monoclinic CNNbTi (space group #8) (+1.5% biaxial strain in the (001) plane, other dimensions held) was studied in GGA-PBE, where its DOS near E_F (about ±0.4 eV) equals 0.359 states/eV per atom. trigonal chromium titanium niobium nitride (CrTiNbN₃) (space group #156) (+2% biaxial strain in the (11-20) plane, other dimensions held) was studied in PET-OMat-S (machine-learned potential), where its strain-induced change in total energy equals 12.69 meV/atom and its ⟨σ_∥⟩ (tension positive) equals 10.14 GPa. A two-dimensional crystal of scandium chloride (ScCl₃) was studied in LDA+U, where its computed E_g (direct) equals 3.756 eV. Within r²SCAN, hexagonal barium phosphide (Ba₃P) (space group #193) (at 2 GPa) is found to have a relative volume variation of -18.57 %. rhombohedral vanadium aluminum oxide (VAlO₃) (space group #155) was studied in r²SCAN, where its net magnetic moment μ equals 0.4 μB/atom. α-quartz SiO2 (space group P3221) (at 3 GPa) was studied in SevenNet-l3i5 (machine-learned potential), where its V/N equals 12 A^3/atom. When SiO2 (P3221) at ambient pressure is measured, the volume is 12.56 Å³/atom (diffraction). orthorhombic GeSe₄Ti (space group #65) was studied in LDA, where its DOS near E_F (about ±0.2 eV) equals 0.458 states/eV per atom. rhombohedral AlBN₂ (space group #160) (+2% biaxial strain in the (0001) plane) was studied in r²SCAN (remark: without LO-TO splitting), where its highest-frequency Γ mode without LO–TO splitting equals 1022 cm^-1. Within GGA-PBEsol, monoclinic Al₂BGa₃N₆ (space group #8) (at 6 GPa) is found to have a maximum distance from B to its first-shell neighbors of 1.759 Å and a relative volume variation of -2.683 %. tetragonal lead aluminum hafnium oxide (PbAl₂HfO₆) (space group #123) was studied in GGA-PBE (remark: without LO-TO splitting), where its highest-frequency Γ mode without LO–TO splitting equals 830 cm^-1. Within r²SCAN, monoclinic lead iron oxide (Pb₂Fe₃O₅) (space group #10) is found to have a highest spin moment of any atom of 3.590 μ_B. orthorhombic GeSi₅ (space group #51) (at 4.5 GPa) was studied in GGA-PBE, where its V/N equals 20 A^3/atom. Within r²SCAN+rVV10, open-framework Si (Si24) (+1.5% biaxial strain in the (100) plane) (remark: doubtful) is found to have a m_e* of 0.28 m₀. In the lab, unstrained Si (phase not stated) shows an electron mass of 0.19 m_e (smallest effective mass). tetragonal magnesium manganese germanide (MgMnGe₄) (space group #140) was studied in GGA-PBE, where its V/N equals 17 A^3/atom. SnSi7C8 (space group P3m1) was studied in GGA-PBEsol, where its lowest ω_opt(Γ) (< 0 if imaginary) equals 76.49 cm^-1. Within GW (G₀W₀@PBE), tetragonal PbTiO3 (space group P4mm) (-0.75% uniaxial strain along [110]) is found to have a computed E_g (direct) of 4.492 eV. trigonal ordered Al₀.₅Ga₀.₅N (space group #156) was studied in MACE-MPA-0 (machine-learned potential), where its shear modulus (VRH average) equals 105.4 GPa, its VRH Young's modulus equals 261.8 GPa, its second-order elastic constant C11 equals 322.2 GPa, its second-order elastic constant C12 equals 114.0 GPa, its second-order elastic constant C13 equals 70.44 GPa and its second-order elastic constant C33 equals 366.3 GPa. Within LDA, rhombohedral ordered AlP₀.₅Sb₀.₅ (space group #160) is found to have a formation energy from the elements of -0.3 eV atom⁻¹. KBBF (BBe₂F₂KO₃) was studied in GGA-PBE (remark: without LO-TO splitting), where its highest-frequency Γ mode without LO–TO splitting equals 1273 cm^-1. Within GGA-PBEsol, rhombohedral NiCu₂Al intermetallic (space group #160) is found to have an in-plane ρλ product of 8.863 10⁻¹⁶ Ω m² and an out-of-plane (c-axis) ρλ product of 11.26 10⁻¹⁶ Ω m². tetragonal ordered Nb₀.₅Ta₀.₅B (space group #123) was studied in GGA-PBE, where its bulk modulus K equals 245 GPa. Within PET-MAD-S 1.6 (machine-learned potential), tetragonal ordered W₀.₅Mo₀.₅Ge₀.₅Si₁.₅ (space group #99) (+3.6% biaxial strain in the (001) plane) is found to have a strain-induced change in total energy of 46.19 meV/atom and a ⟨σ_∥⟩ (tension positive) of 14.18 GPa. Within GFN1-xTB (tight binding), rhombohedral cobalt nickel silicide (CoNi₄Si₁₀) (space group #166) is found to have a V/N of 15 A^3/atom. TiSiO4 (space group Pmn21) was studied in SCAN, where its formation energy from the elements equals -3.1 eV atom⁻¹. Within LDA, Mg4Zn3O7 (space group R-3m) (+2.25% uniaxial strain along [0001], other dimensions held) is found to have an orientationally averaged effective hole mass (harmonic average) of 1.170 m₀. Within PBE0@PBE, monoclinic ordered Sn₀.₂₅Si₀.₇₅O₂ (space group #10) is found to have a computed E_g (direct) of 5.834 eV. monoclinic sodium silver fluoride (Na₅AgF₆) (space group #10) (+2.4% uniaxial strain along [100], other dimensions held) was studied in LDA, where its m_e* equals 0.68 m₀. Cd4SSe2Te (space group Pmm2) (-2% uniaxial strain along [010]) was studied in GGA-PBEsol, where its strain-induced change in total energy equals 1.791 meV/atom and its uniaxial normal stress (compression negative) equals -0.907 GPa. trigonal ordered Cd₀.₅Zn₀.₅Se (space group #156) (+0.5% biaxial strain in the (0001) plane) was studied in GGA-PBE, where its V/N equals 27 A^3/atom. rhombohedral ordered InP₀.₅As₀.₅ (space group #160) was studied in PET-OMat-S (machine-learned potential), where its lowest ω_opt(Γ) (< 0 if imaginary) equals 37.91 cm^-1. rhombohedral PdAu₂In₃ intermetallic (space group #160) was studied in r²SCAN, where its computed band gap equals 0.0 eV. A two-dimensional crystal of ordered GaTe₀.₅Se₀.₅ (+3% biaxial strain in its plane) was studied in HSE (remark: doubtful), where its IP equals 6.2 eV.